DFT (r2SCAN) predicts that Ge<sub>P</sub> (site 3 of 3) in Ga<sub>4</sub>Al<sub>2</sub>P<sub>3</sub>As<sub>3</sub> (P3m1) (1 of 9 replaced) (remark: doubtful) has a net spin magnetisation per cell of 0.250 Bohr magnetons and a largest atomic spin magnetic moment of 0.036 Bohr magnetons.
DFT (PBEsol) gives the (100) facet of HfPtSi<sub>2</sub> (Pmn2<sub>1</sub>) (thickness t = 4.1 Å) a work function of 4.59 eV.
r²SCAN+rVV10 predicts that the (10-10) facet of 1T-PdTe<sub>2</sub> (thickness t = 14.0 Å) has a work function of 4.95 eV.
MACE-MPA-0 (machine-learned potential) predicts that ReWMo<sub>2</sub>P<sub>4</sub>As<sub>4</sub> (P1) has a modulus of rigidity (Hill average) of 85.29 GPa, a VRH-averaged elastic modulus E of 216.9 GPa, a max. Γ phonon freq. (computed cell) of 339.9 cm^-1, a mixing energy relative to WMoP<sub>2</sub>As<sub>2</sub> and ReMoP<sub>2</sub>As<sub>2</sub> in the Cm structure of -1.455 meV atom⁻¹, a VRH Poisson's ratio of 0.272 and a longitudinal wave velocity of the polycrystalline aggregate of 5.592 km/s.
DFT (PBEsol) gives the (101) facet of VSb<sub>2</sub> (I4/mcm) (thickness t = 10.5 Å) a DOS within ~0.2 eV of E<sub>F</sub> of 0.773 states/eV per atom.
PET-MAD-S 1.6+D3(BJ) (machine-learned potential) gives ordered Hf<sub>0.5</sub>Zr<sub>0.5</sub>O<sub>2</sub> (P2<sub>1</sub>) an atomic volume of 11.2 Å³/atom.
DFT (PBE) predicts that As<sub>Si</sub> (site 2 of 3) in Ir<sub>2</sub>Pt<sub>2</sub>GeSi<sub>3</sub> (Pm) (8.33% As substitution) has a DOS within ~0.4 eV of E<sub>F</sub> of 0.190 states/eV per atom.
DFT (PBE) gives KAg<sub>2</sub>SbS<sub>4</sub> (I-42m) a lattice parameter a of 6.797 Å and a lattice parameter c of 9.200 Å. Experimentally, KAg2SbS4 (I-42m) has a = 6.886, c = 8.438 Å (crystal structure determination).
DFT (PBEsol) predicts that a neutral Sb vacancy in rhombohedral Sb (R-3m) (32-atom cell) has a DOS within ~0.4 eV of E<sub>F</sub> of 0.364 states/eV per atom.
DFT (PBEsol) gives a sheet of Pd2PtSeS5 (remark: doubtful) an E<sub>vac</sub> − E<sub>CBM</sub> of 4.99 eV.
DFT (PBEsol) predicts that Ti<sub>5</sub>Ni<sub>3</sub>Si<sub>8</sub> (Pm) has a mass density of 4.957 g/cm^3, a mean NN distance of 2.385 Å, a lattice parameter a of 6.214 Å, a length of lattice vector b of 3.660 Å, a lattice parameter c of 9.479 Å and a β (conventional cell) of 96.04 degrees.
PW91 predicts that Nb<sub>4</sub>Co<sub>4</sub>SnPb<sub>3</sub> (P-43m) has an average electron effective mass of 1.37 m0.
DFT (LDA) gives MgMnS2 (Pm) a largest atomic spin magnetic moment of 4.294 Bohr magnetons.
SevenNet-l3i5 (machine-learned potential) predicts that Sc<sub>2</sub>AsPO<sub>8</sub> (I-4m2) has a modulus of rigidity (Hill average) of 68.50 GPa, a VRH-averaged elastic modulus E of 178.0 GPa, a max. Γ phonon freq. (computed cell) of 1006 cm^-1, a mixing energy relative to ScPO<sub>4</sub> and ScAsO<sub>4</sub> in the I41/amd structure of 3.961 meV atom⁻¹, a VRH Poisson's ratio of 0.299 and a longitudinal wave velocity of the polycrystalline aggregate of 7.812 km/s.
PET-OMat-S (machine-learned potential) predicts that Cl<sub>Se</sub> (site 5 of 5) in Cd<sub>4</sub>Hg<sub>2</sub>SSe<sub>5</sub> (P3m1) (1 of 15 replaced) has a substitution energy of -0.61 eV.
DFT (PBEsol) gives the (010) facet of Ga<sub>4</sub>AlPAs<sub>4</sub> (Cm) (thickness t = 7.9 Å) a γ<sub>surf</sub> of 0.74 J/m2.
HSE06@PBE gives a (1 0 0)-oriented surface of tetragonal Al1 Br4 Cl2 Cs2 In1 (I4/mmm, tetragonal) (7.9 Å slab) (remark: doubtful: the cells may differ in a second way, such as a distortion that only some of them made, so their differences needn't come from the stated change) a VBM depth below vacuum of 6.30 eV.
DFT (LDA) predicts that Cl<sub>S</sub> (site 1 of 3) in ZnS (R3m) (1 of 12 replaced) has a substitution energy of 1.83 eV.
DFT (PBE) predicts that the (001) facet of PdAu<sub>2</sub> (Cmcm) (thickness t = 10.3 Å) has a γ<sub>surf</sub> of 1.16 J/m2.
DFT (r2SCAN) gives the (110) facet of 3C-GaP (thickness t = 13.5 Å) an E<sub>vac</sub> − E<sub>CBM</sub> of 4.36 eV. As measured, it has an electron affinity of 3.74 eV ((110) face, photoemission ionisation energy less the band gap).
DFT (PBEsol) predicts that Ta<sub>V</sub> (next to 4 Si and 10 V) in V<sub>3</sub>Si (P4<sub>2</sub>/mmc) (doped with 16.7% tantalum and biaxially strained by +1.5% in the (001) plane) (remark: doubtful) has a DOS within ~0.4 eV of E<sub>F</sub> of 1.091 states/eV per atom.
DFT (PBE) predicts that B<sub>Al</sub><sup>0</sup> in BAlP<sub>2</sub> (R3m) (28-atom supercell, elemental reference states) (remark: doubtful: it includes the strain energy of another functional's geometry) has a defect formation enthalpy ΔH<sub>f</sub> of -0.02 eV.
DFT (r2SCAN) gives the (100) facet of In<sub>2</sub>GaSb<sub>3</sub> (Imm2) (thickness t = 9.0 Å) an E<sub>vac</sub> − E<sub>CBM</sub> of 3.86 eV.
DFT (r2SCAN) gives KNaTaNbO<sub>6</sub> (F-43m) an E<sub>form</sub> of -2.86 eV atom⁻¹.
SCAN gives a freestanding sheet of orthorhombic GeSe (3 ML) a calculated VBM–CBM gap of 1.04 eV. When GeSe (Pnma) is measured, the band gap is 1.26 eV (nanostructure, 4 layers, diffuse reflectance).
DFT (PBEsol) gives P<sub>S</sub> (next to 1 Mo and 2 Re) in MoReS<sub>2</sub>Te<sub>2</sub> (Imm2) (25% P substitution) a DOS within ~0.4 eV of E<sub>F</sub> of 0.510 states/eV per atom.
DFT (r2SCAN) gives the (110) facet of TiCrN<sub>2</sub> (P4/mmm) (thickness t = 4.2 Å) a DOS within ~0.2 eV of E<sub>F</sub> of 0.377 states/eV per atom, a spin polarisation in the vicinity of the Fermi level of -1.45 % and a largest atomic spin magnetic moment of 2.850 Bohr magnetons.
WC gives Va<sub>Nb</sub><sup>0</sup> in VNbCN (P3m1) (36-atom supercell at -1.5% (0001) epitaxial strain) a DOS within ~0.4 eV of E<sub>F</sub> of 0.441 states/eV per atom.
DFT (PBEsol) gives vacancy-ordered double perovskite Rb2TeCl6 (Fm-3m) (remark: doubtful: it includes the strain energy of another functional's geometry) an E<sub>form</sub> of -1.33 eV atom⁻¹. In the lab, Rb2TeCl6 (Fm-3m) shows a formation enthalpy of -1237 kJ/mol (single crystal, 298 K).
DFT (PBEsol) predicts that VSi2 (P3112) has a DOS within ~0.4 eV of E<sub>F</sub> of 0.464 states/eV per atom.
DFT (r2SCAN) predicts that the (110) facet of Pt (Fm-3m) (thickness t = 12.5 Å) has a DOS within ~0.2 eV of E<sub>F</sub> of 1.700 states/eV per atom.
DFT (PBE) gives the (110) facet of ZnO (F-43m) (thickness t = 9.8 Å) a VBM depth below vacuum of 5.99 eV. When ZnO (P63mc) is measured, the ionisation energy is 7.82 eV (photothreshold).